Simulation summary

With rev-vdW-DF2, we obtain for beta-SnSe (under biaxial strain of +0.75% in the (010) plane) a volume of 27 Å³ per atom. As measured, unstrained SnSe (Fm-3m) has a volume of 27.27 Å³/atom (diffraction).